Computed values

With AM05, we obtain for an orthorhombic lead(II) fluoride(001) slab (t<sub>film</sub> = 7.8 Å) an E<sub>vac</sub> − E<sub>CBM</sub> of 2.0 eV.
Calculations on a monoclinic ordered Cd<sub>0.5</sub>Zn<sub>0.5</sub>Te(010) slab (Cm) (t<sub>film</sub> = 6.6 Å) with GGA-PBEsol yield an E<sub>vac</sub> − E<sub>CBM</sub> of 3.7 eV.
Calculations on a rhombohedral Al<sub>2</sub>CTe(11-20) slab (R3m) (t<sub>film</sub> = 7.2 Å) with WC yield an E<sub>vac</sub> − E<sub>CBM</sub> of 3.8 eV.
Calculations on a 2D slab of tetragonal tungsten trisulfide (WS<sub>3</sub>) (P4/ncc) (3-layer) with HSE yield an E<sub>vac</sub> − E<sub>CBM</sub> of 4.6 eV.
With PBE+D3(BJ), we obtain for the (010) monoclinic InGaAl2N4 surface (#8) (6.4-Å-thick slab) an E<sub>vac</sub> − E<sub>CBM</sub> of 4.0 eV.
Calculations on the (110) surface of TiSnSe4 (Imma) (10.6 Å film) with GGA-PBE yield an E<sub>vac</sub> − E<sub>CBM</sub> of 5.3 eV.
Calculations on the (11-20) surface plane of rhombohedral caesium oxide (Cs<sub>2</sub>O) (R-3m) (t<sub>film</sub> = 10.7 Å) with GGA-PBE yield an E<sub>vac</sub> − E<sub>CBM</sub> of 1.6 eV. Experimentally, Cs2O (R-3m) has an electron affinity of 0.6 eV.
Calculations on the (010) surface of MgCdZn2O4 (Cm) (5.0 Å film) with HSE06@PBE yield an E<sub>vac</sub> − E<sub>CBM</sub> of 3.9 eV.
With PBE+D4, we obtain for a (11-20) film of Al4PAs2Sb (about 8 Å thick (on the ordered crystal's own axes), with Bi for the outermost Sb) an E<sub>vac</sub> − E<sub>CBM</sub> of 4.2 eV.
With LDA, we obtain for a monoclinic ordered Hf<sub>0.5</sub>Ti<sub>0.5</sub>O<sub>2</sub>(001) slab (P2<sub>1</sub>) (t<sub>film</sub> = 10.1 Å) an E<sub>vac</sub> − E<sub>CBM</sub> of 2.3 eV.
With GGA-PBEsol, we obtain for the (11-20) surface plane of indium nitride (InN) (t<sub>film</sub> = 3.5 Å) an E<sub>vac</sub> − E<sub>CBM</sub> of 4.4 eV. In the lab, InN (P63mc) shows an electron affinity of 5.8 eV (approximate).
With LDA, we obtain for a 2D slab of monoclinic BiSb<sub>3</sub>Se<sub>2</sub>Te<sub>4</sub> (Cm) (1 monolayer) an E<sub>vac</sub> − E<sub>CBM</sub> of 4.5 eV.
With WC, we obtain for a rhombohedral PbSnSTe(11-20) slab (R3m) (t<sub>film</sub> = 8.6 Å) an E<sub>vac</sub> − E<sub>CBM</sub> of 3.7 eV.
With HSE06+D3(BJ), we obtain for the (0001) surface of hexagonal Gd2O3 (P-3m1) (17.5 Å film) an E<sub>vac</sub> − E<sub>CBM</sub> of 1.7 eV. Measurements on Gd2O3 (Ia-3) find an electron affinity of 2.5 eV.
Calculations on a (001) film of SiO2 (about 9 Å thick) with HSEsol yield an E<sub>vac</sub> − E<sub>CBM</sub> of 4.2 eV.
Calculations on a 2D slab of MgMnZn<sub>2</sub>Cl<sub>8</sub> with PBE0 yield an E<sub>vac</sub> − E<sub>CBM</sub> of 2.8 eV.
Calculations on a 2D slab of Bi<sub>2</sub>InSbS<sub>2</sub>Te<sub>4</sub> with GGA-PBEsol (remark: doubtful) yield an E<sub>vac</sub> − E<sub>CBM</sub> of 4.5 eV.
With LDA, we obtain for a trigonal ordered CdSe<sub>0.5</sub>Te<sub>0.5</sub>(11-20) slab (P3m1) (t<sub>film</sub> = 4.4 Å) an E<sub>vac</sub> − E<sub>CBM</sub> of 3.5 eV.
Calculations on a 2D slab of monoclinic indium monoselenide (3-layer) with PBEsol+D3(BJ) yield an E<sub>vac</sub> − E<sub>CBM</sub> of 4.1 eV. In the lab, InSe (layered, R3m) shows an electron affinity of 4.45 eV (few layers).
With GGA-PBEsol, we obtain for a CuPt-ordered Ga<sub>0.5</sub>Al<sub>0.5</sub>As(11-20) slab (t<sub>film</sub> = 16.0 Å) an E<sub>vac</sub> − E<sub>CBM</sub> of 4.3 eV.
With GGA-PBE, we obtain for an orthorhombic Li<sub>2</sub>PdO<sub>2</sub>(010) slab (Immm) (t<sub>film</sub> = 5.7 Å) an E<sub>vac</sub> − E<sub>CBM</sub> of 3.1 eV.
With AM05, we obtain for the (11-20) surface of 2H-AuAlO2 (P63/mmc) (5.9 Å film) an E<sub>vac</sub> − E<sub>CBM</sub> of 4.3 eV.
With HSE06@PBE, we obtain for the (11-20) surface plane of rhombohedral magnesium silicon nitride (MgSiN<sub>2</sub>) (R3m) (t<sub>film</sub> = 4.6 Å) an E<sub>vac</sub> − E<sub>CBM</sub> of 3.5 eV.
Calculations on a hexagonal antiperovskite Ba<sub>3</sub>NBi(10-10) slab (t<sub>film</sub> = 6.7 Å) with AM05 yield an E<sub>vac</sub> − E<sub>CBM</sub> of 1.6 eV.